Calculated properties

formula	space group	method	bulk modulus [GPa]	observed
SrLaN3	Cmcm, #63	r²SCAN	76	-
LuBiO2	R-3m, #166	PBEsol	120	-
Ni3Ir	Pm-3m, #221	r²SCAN	238	-
Zr2Nb2C3As	P6_3/mmc, #194	PBEsol	231	-
Er2Pt9Ga3	Cmcm, #63	r²SCAN	184	-
Ni2B	Pa-3, #205	r²SCAN	224	Ni2B (I4/mcm): bulk modulus = 236.8 GPa (powder, high-pressure X-ray diffraction)
CuBe4CoO6	P63/mmc	r2SCAN+U	216	-
Ba2Mg4Pt2Cu7	R-3m, #166	r²SCAN	44	-
Hf2SbAs	P6_3/mmc, #194	r²SCAN	121	-
La4GeS3	I4/mmm, #139	r2SCAN+rVV10	78	-
Gd7Rh17	P-43m, #215	r²SCAN	157	-
T12-Si	-	r²SCAN	91	Si (Fd-3m): bulk modulus = 98.8 GPa (isothermal)